Simulation summary

SevenNet-0 (machine-learned potential) predicts that Be2HgZnTe4 (space group P3m1) (remark: without LO-TO splitting) has a top optical phonon of 450 cm-1.
As measured, unstrained ZnTe (zinc blende, F-43m) has a highest zone-centre phonon of 177 cm⁻¹ (single crystal, 300 K, off-resonance Raman). HSE predicts that ZnTe (space group P6422) (under +2.25% shear between [0001] and [1-100]) (remark: without LO-TO splitting) has a top optical phonon of 195 cm-1.
r²SCAN gives CaRuO4 (space group I41/a) (-1% biaxial strain in the (001) plane) (remark: without LO-TO splitting) a top optical phonon of 840 cm-1.
GGA-PBEsol predicts that Ge3Si4 (space group R3m) (remark: without LO-TO splitting) has a top optical phonon of 492 cm-1.